SiSSe, sheet, on the lattice of GeSSe by GLLB-SC -> calculated electronic band gap 1.90 eV
Pt₄SSe₄Te₃ (space group Cm, No. 8), +2.4% isotropic strain within the (001) plane by vdW-DF-cx -> N(E) within ~0.4 eV of EF 0.288 states/eV per atom
WMoS₂Se₂ (space group Cm, No. 8), +1.5% isotropic strain within the (100) plane by PBE0@PBE -> calculated electronic band gap 1.86 eV [experiment: WMoS2Se2 (alloy, P63/mmc): optical gap = 1.74 eV (nanostructure, UV-Vis absorbance)]
Ge₂ZrTiO₆ (space group I4mm, No. 107) by PBE -> calculated density 4.492 g/cm3, average distance from each atom to its closest neighbor 1.961 Å, a-axis length 5.438 Å, average distance from the Ge site to its 4 nearest neighbors 2.242 Å
Cu₅Cl₃Br₂ (space group Immm, No. 71) by GFN1-xTB (tight binding) -> GH 23.54 GPa, isotropic Young's modulus in the Voigt–Reuss–Hill (VRH) scheme 64.08 GPa, ν (Hill average) 0.361, longitudinal wave velocity of the polycrystalline aggregate 4.482 km s⁻¹, transverse wave speed cT in a polycrystalline solid 2.089 km s⁻¹
PbZnS₂ (space group R3m, No. 160) by LDA -> ΔEf -0.55 eV atom⁻¹
Co₁₀NiAg (space group P3m1, No. 156) by EAM (force field) -> lowest zone-centre optic mode frequency (negative when imaginary) 32.11 cm^-1
SnGe₂SiO₈ (space group Imm2, No. 44) by r²SCAN -> a-axis length 6.238 Å, lattice parameter b 6.356 Å, c lattice constant 5.835 Å, calculated density 6.030 g/cm3, average distance from each atom to its closest neighbor 1.844 Å, minimum distance from Si to its nearest neighbors 1.783 Å
NbAg (space group Pmma, No. 51) by r²SCAN -> N(E) within ~0.2 eV of EF 0.599 states/eV per atom, avg. Fermi velocity vF 5.082 10⁵ m/s
TiSiO4 (space group F-43m), at 3 GPa by PBEsol (remark: without LO-TO splitting) -> highest-frequency Γ mode without LO–TO splitting 1110 cm^-1
Cu₂InAlO₄ (space group P3̄m1, No. 164), -0.8% isotropic strain within the (0001) plane by PBEsol -> calculated electronic band gap 0.66 eV
Sr₂CdCr₂O₇ (space group C2/c, No. 15) by PBE+U -> maximum local spin moment 1.990 μ_B
AgGaSeTe (space group P4/mmm, No. 123) by MACE-MPA-0 (machine-learned potential) -> lowest zone-centre optic mode frequency (negative when imaginary) -65.98 cm^-1
Sn2GePb (space group I212121) by revPBE -> ΔEf 0.12 eV atom⁻¹
bismuth antimonate (BiSbO₄) (space group Cmmm, No. 65), -1.6% isotropic strain within the (001) plane by r2SCAN+SOC -> CBM effective mass 0.38 m_0
Ba₈P₄OH₂ (space group I4/mmm, No. 139), same cell size and shape as Ba₈As₄OH₂ by HSE06 -> calculated direct gap Eg,dir 1.305 eV
LaMn₄Al₈ (space group I4/mmm, No. 139), -0.75% isotropic strain within the (001) plane by PBEsol -> volume 15.2 Å^3/atom
Hf₂TiVO₈ (space group Cm, No. 8), +1.2% isotropic strain within the (001) plane by MACE-MPA-0+D3(BJ) (machine-learned potential) -> E_strained − E_unstrained 2.809 meV/atom, avg. in-plane stress (+ = tension) 2.730 GPa
zinc selenide (ZnSe), (001) in-plane biaxial strain of +2%, no out-of-plane cell relaxation by PBEsol (remark: doubtful) -> static dielectric constant κ 11.0 [experiment: unstrained ZnSe (zincblende, F-43m): static permittivity = 9.2]
KSn2PCl6 (space group P4/mmm) by PBEsol -> volume 29.8 Å^3/atom
B2 indium bismuthide by PBEsol -> volume 28.2 Å^3/atom [experiment: InBi (P4/nmm): volume = 29.88 Å³/atom (diffraction)]
YGaO₃ (space group R3̄, No. 148), R3̄-type order, 43% pairs of dissimilar atoms by PBEsol -> calculated density 5.662 g/cm3, average distance from each atom to its closest neighbor 2.037 Å, a-axis length 5.409 Å, c lattice constant 28.70 Å
Cu₂InGaO₄ (space group P3̄m1, No. 164), [11̄00]–[0001] shear strain: +1.12% by SevenNet-l3i5 (machine-learned potential) (remark: without LO-TO splitting) -> highest-frequency Γ mode without LO–TO splitting 692 cm^-1
Mn₅FeSn₂ (space group Amm2, No. 38), +2% [010] uniaxial strain, lateral dimensions fixed by PBEsol -> average distance from each atom to its closest neighbor 2.489 Å, minimum distance from Sn to its nearest neighbors 2.699 Å, maximum first-shell Sn–neighbour separation r_max 2.742 Å